Simulation summary

cubic Li3Bi (Fm-3m); GGA-PBEsol; Hill-averaged shear modulus G<sub>H</sub>: 23.36 GPa; Young's modulus (Voigt–Reuss–Hill average): 55.64 GPa; single-crystal elastic constant C11: 41.83 GPa; single-crystal elastic constant C12: 24.05 GPa; single-crystal elastic constant C44: 43.59 GPa
h-boron nitride (P6<sub>3</sub>/mmc), under +1.5% shear between [11-20] and [1-100]; rev-vdW-DF2; electron band mass: 0.52 m_e
molybdenum diselenide, two-dimensional crystal, -1.2% in-plane uniaxial strain perpendicular to the shortest lattice vector; GFN1-xTB (tight binding) (remark: doubtful); harmonic average of the effective mass of holes over crystal directions: 1.110 m_e
rock-salt indium nitride; PBE+rVV10L; isotropic Poisson ratio (VRH): 0.255; polycrystalline longitudinal sound velocity: 5.966 km s⁻¹; polycrystalline transverse sound velocity: 3.419 km s⁻¹; Debye temperature from elastic wave velocities: 482.1 K; vs experiment: InN (P63mc): Debye temperature = 660 K (calorimetric, fit over narrow temperature range, heat capacity Debye fit)
γ-GaSe (R3m), -0.75% biaxial strain in the (0001) plane; PBE+D3(BJ) (remark: without LO-TO splitting); highest-frequency Γ mode without LO–TO splitting: 313 1/cm; vs experiment: unstrained GaSe (γ, R3m): highest zone-centre phonon = 307.4 cm⁻¹ (single crystal, 298 K, A1 mode, Raman scattering)
scandium thiophosphate (I-4); GGA-PBE; electron band mass: 1.23 m_e
KMnP (P4/nmm); LDA (remark: not the ground state); DOS within ~0.2 eV of E<sub>F</sub>: 0.814 states/eV per atom; spin polarization ratio near the Fermi energy: -47.26 %; maximum atom-resolved spin moment: 1.699 Bohr magnetons; vs experiment: ordered moment = 3.96 μB (powder, for Mn, 12 K, neutron diffraction)
L12 LaPd<sub>3</sub>; r²SCAN+rVV10; volume: 18.3 Å³ per atom; vs experiment: volume = 18.85 Å³/atom (diffraction)
HfNbVSi<sub>6</sub> (P2); GGA-PBE; average of the 10 shortest interatomic distances from the Hf site: 2.728 Å
SnBiSbS<sub>4</sub> (I-4m2), at 2 GPa; GGA-PBE; volume: 25.0 Å³ per atom
SnWSeTe3 (P3m1); r²SCAN+rVV10 (remark: doubtful: it includes the strain energy of another functional's geometry); enthalpy of formation: -0.02 eV atom⁻¹
Fe<sub>4</sub>Co<sub>3</sub>Ni (Im-3m), -2% uniaxial strain parallel to [111]; PET-OMat-S (machine-learned potential); elastic strain energy: 4.362 meV atom⁻¹; σ (uniaxial, tension positive): -6.263 GPa
Lu<sub>2</sub>InGaSe<sub>6</sub> (P-6m2), at 3 GPa; GGA-PBEsol; unit-cell edge length a: 4.282 Å; c-axis length: 15.88 Å; density: 6.638 g/cm^3; average nearest-neighbour interatomic distance: 2.603 Å; minimum first-shell distance around In: 2.472 Å; distance from indium to the furthest atom in its first coordination sphere: 2.740 Å
TiMoN<sub>2</sub> (Pmm2), at the lattice parameters of CrMoN<sub>2</sub>; LDA; DOS within ~0.2 eV of E<sub>F</sub>: 0.074 states/eV per atom
ScGa2BN4 (Cm), at 5 GPa; GGA-PBEsol; unit-cell edge length a: 11.18 Å; b: 3.054 Å; c-axis length: 5.301 Å; density: 5.084 g/cm^3; average nearest-neighbour interatomic distance: 1.756 Å; average of the 4 shortest interatomic distances from the Sc site: 2.004 Å
Ca<sub>2</sub>HfZrS<sub>6</sub> (R3), at 4 GPa; RPBE; calculated band gap E<sub>g</sub>: 1.60 eV
ZrPtS<sub>4</sub>, two-dimensional crystal, +2% in-plane uniaxial strain perpendicular to the shortest lattice vector; HSE06@PBE; calculated minimum direct band gap: 2.032 eV
Ba<sub>3</sub>GeO<sub>5</sub> (I4/mcm); GGA-PBE; volume: 17.9 Å³ per atom
NaGaS<sub>2</sub> (P-6m2), at the lattice parameters of InGaS<sub>2</sub>; r²SCAN+rVV10; DOS within ~0.2 eV of E<sub>F</sub>: 0.628 states/eV per atom
TiMo<sub>3</sub>Co<sub>8</sub> (P-4m2); GGA-PBEsol; net magnetic moment μ: 0.33 μB per atom
ZrMnAuIn (P4mm), (110) in-plane biaxial strain of +1%; GGA-PBE; DOS within ~0.2 eV of E<sub>F</sub>: 0.777 states/eV per atom; mean carrier speed at the Fermi energy: 3.372 10⁵ m/s; spin polarization ratio near the Fermi energy: -46.92 %; maximum atom-resolved spin moment: 3.221 Bohr magnetons; mean biaxial stress (tension positive): 1.615 GPa
neodymium oxyselenide (P-3m1); MACE-MPA-0 (machine-learned potential); volume: 19.6 Å³ per atom; vs experiment: volume = 19.12 Å³/atom (diffraction)
NaCuClI (P4/mmm); PET-MAD-S 1.6 (machine-learned potential); lowest optical-branch frequency at the BZ center (negative for an imaginary mode): -107.7 1/cm
In<sub>3</sub>GaO<sub>6</sub> (R3); GGA-PBE; calculated minimum direct band gap: 1.527 eV